Computed values

karrooite (MgTi2O5) in Cmcm by vdW-DF2 → lattice parameter a 3.781 Å, b-axis length 9.934 Å, cell parameter along the c axis 10.267 Å [measured: a = 3.739, b = 9.719, c = 10.016 Å (powder XRD, on the paper's own axes)]
CdBiO2Cl in P2_1/m by rVV10 → lattice parameter a 6.158 Å, b-axis length 4.232 Å, cell parameter along the c axis 7.663 Å, lattice parameter β 100.97 deg [measured: a = 7.588, b = 4.14, c = 6.059 Å (293 K, powder X-ray diffraction, on the paper's own axes)]
fluorite-type Ga2Au by B3LYP → lattice parameter a 6.319 Å [measured: a = 6.06 Å (C1 (fluorite or antifluorite type))]
cubic perovskite MgKF3 by B3LYP → lattice parameter a 4.022 Å [measured: a = 3.973 Å (perovskite, cubic or pseudocubic perovskite cell)]